DFT results

Bi2LaSb2 [#63]; DFT-LDA (remark: doubtful: it includes the strain energy of another functional's geometry); formation energy from the elements -0.47 eV atom⁻¹
CaSn2Te3 [#164], (11-20) surface plane, 4.5 Å film; r2SCAN meta-GGA; computed min. direct gap 2.087 eV
ordered Sc4Sn0.5Ge1.5N [#38]; DFT (PBEsol); mean atomic volume 18.3 Å^3/atom
AuCa6Zn5 [#65]; DFT (PBEsol); formation energy from the elements -0.30 eV atom⁻¹
CdF2 [P42/mnm], (110) surface, 18.1 Å film; WC; E_vac − E_VBM 7.96 eV [experiment: CdF2 (Fm-3m): ionisation energy = 11.7 eV (photoemission threshold, Ar-sputtered and annealed surface, UPS)]
TiCuGeSi [P4/nmm], (100) surface, 7.2 Å film; r2SCAN+rVV10; surface energy per unit area 2.19 J m-2
In4Al4P7As [Pm], neutral Al vacancy (site 4 of 4), 32-atom cell, from the pure elements; HSE06 hybrid DFT (remark: doubtful: it includes the strain energy of another functional's geometry); energy of formation 5.48 eV
CuAu-ordered copper indium diselenide; r2SCAN meta-GGA; mean atomic volume 24.6 Å^3/atom [experiment: CuInSe2 (I-42d): volume = 24.30 Å³/atom (293 K, diffraction)]
Au8Ag3 [C2/m], (100) surface, 4.4 Å film; HISS (remark: doubtful: it includes the strain energy of another functional's geometry); surface energy per unit area 1.08 J m-2
CuPtTi2 [#123], neutral missing Cu atom, 32-atom cell, from the pure elements; DFT (PBEsol); energy of formation 1.87 eV
AgCuHgSe4Si [#82], Bi dopant on a Hg site, 1 in 4; HISS; computed widest DOS gap near the Fermi level EF 0.544 eV; computed energy separation between the highest filled and lowest empty states 0.000 eV
Mg9Si5 [P63/m], Sn substituting for Mg (4-fold site), 1 in 18; HSE06 hybrid DFT; density of electronic states g(E) within roughly 0.4 eV on either side of the Fermi level 0.147 states/eV per atom